[DFT-HSE06] rhombohedral CoFe3O6 (R3): cell volume per atom = 9.6 Å3/atom
[PBE+U] monoclinic MnFeO(AsO4) (C2/c): mass density = 4.31 g/cm³
[DFT-r2SCAN] FeTaO4 (P2/c): formation energy = -2.50 eV per atom
[DFT-PBE] cubic Sc2PdPt (Fm-3m): mass density = 9.00 g/cm³, energy above the lowest-energy combination of other phases = -23 meV/atom, atomization energy per atom = 5.45 eV per atom, density of states at the Fermi level = 0.64 per eV per atom
[r²SCAN+D4] monoclinic Pt3O4F4 (C2/m): cell volume per atom = 12.3 Å3/atom
[r²SCAN+rVV10] rhombohedral Li6Ge2C6Te5 (R-3m): mass density = 4.18 g/cm³, energy above the lowest-energy combination of other phases = 82 meV/atom, atomization energy per atom = 4.52 eV per atom, density of states at the Fermi level = 0.10 per eV per atom
[RPBE] orthorhombic ordered W0.5Mo0.5Te2 (Pmma), compare: mixture: volume calculated with the RPBE functional = 35.68 Å3/atom, RPBE formation energy = -0.165 eV per atom
[DFT-r2SCAN] Ti4N5 (I4/m): mass density = 4.74 g/cm³, energy above the lowest-energy combination of other phases = 4 meV/atom, atomization energy per atom = 6.47 eV per atom, density of states at the Fermi level = 0.22 per eV per atom
[DFT-r2SCAN] RbMnFeS3 (C2/m): mass density = 3.23 g/cm³, energy above the lowest-energy combination of other phases = 38 meV/atom, atomization energy per atom = 3.96 eV per atom
[DFT-HSE06] tetragonal LiFeF4 (I4_1md): theoretical band gap E_g = 5.20 eV
[DFT-r2SCAN] rhombohedral Th2V2Fe15 (R-3m): mass density = 8.59 g/cm³, atomization energy per atom = 4.80 eV per atom, density of states at the Fermi level = 0.82 per eV per atom
[r²SCAN+U] CuCoF6 (C2/m): largest atom-resolved magnetic moment = 3.06 μB, magnetic polarization J = 0.24 T, energy change from FM to the most stable non-FM ordering = -200.2 meV per magnetic atom
[DFT-r2SCAN] rhombohedral Eu3Cu2P2N (R-3m): net magnetic moment μ = 2.52 μ_B/atom
[r²SCAN+rVV10] orthorhombic RbK2AuSi4 (Pmmn): mass density = 3.37 g/cm³, energy above the lowest-energy combination of other phases = -5 meV/atom, atomization energy per atom = 3.42 eV per atom
[r²SCAN+rVV10] orthorhombic Fe2NBr (Pna2_1): mass density = 5.16 g/cm³, energy above the lowest-energy combination of other phases = 184 meV/atom, atomization energy per atom = 4.20 eV per atom
[DFT-r2SCAN] β-SrCN2 (R-3m): K_0 = 62 GPa
[r²SCANh] monoclinic LiBiW2O8 (P2/c): theoretical smallest direct gap = 3.37 eV, theoretical band gap with SOC = 2.87 eV, mass density = 7.79 g/cm³, energy above the lowest-energy combination of other phases = 1 meV/atom
[HSEsol] monoclinic K2MgSiS4 (C2): formation energy = -1.29 eV per atom
[DFT-r2SCAN] monoclinic RbTl2Cr3Se6 (C2/m): cell volume per atom = 24.0 Å3/atom
[r²SCAN+U] monoclinic MnCrF6 (C2/c): mass density = 2.72 g/cm³, energy above the lowest-energy combination of other phases = 45 meV/atom
[DFT-HSE06] orthorhombic NaAuS (Fddd): theoretical smallest direct gap = 2.99 eV
[DFT-r2SCAN] tetragonal Li2ZnSiO4 (I-42m): mass density = 3.56 g/cm³, atomization energy per atom = 5.06 eV per atom
[DFT-r2SCAN] orthorhombic LiSrSb (Pnma): net magnetic moment μ = 0.00 μ_B/atom
[DFT-PBE] triclinic Lu3O3(BO3) (P-1): cell volume per atom = 13.2 Å3/atom
[DFT-PBE] monoclinic Na2MnTeO6 (P2_1/c): largest atom-resolved magnetic moment = 2.41 μB, magnetic polarization J = 0.32 T, energy change from FM to the most stable non-FM ordering = 6 meV per magnetic atom
[DFT-PBE] Ti3Fe3SiAs2 (P-62m): cell volume per atom = 13.6 Å3/atom
[DFT-r2SCAN] RuB2-type OsB2: K_0 = 324 GPa; vs observed: bulk modulus 365 GPa (X-ray diffraction under pressure)
[r²SCAN+rVV10] orthorhombic SnSe (Pnma): net magnetic moment μ = 0.00 μ_B/atom
[r²SCAN+D4] monoclinic (SCl2)(POCl3) (P2_1/m): formation energy = -0.83 eV per atom
[DFT-r2SCAN] orthorhombic BaPd (Cmcm): mass density = 6.61 g/cm³, atomization energy per atom = 3.65 eV per atom, density of states at the Fermi level = 0.14 per eV per atom
[DFT-r2SCAN] CeB2C2 (Pbam): cell volume per atom = 11.1 Å3/atom; vs observed: CeB2C2 (P4/mbm): volume 11.22 Å³/atom (diffraction)
[DFT-PBE] TbAsS (Pnma): formation energy = -1.58 eV per atom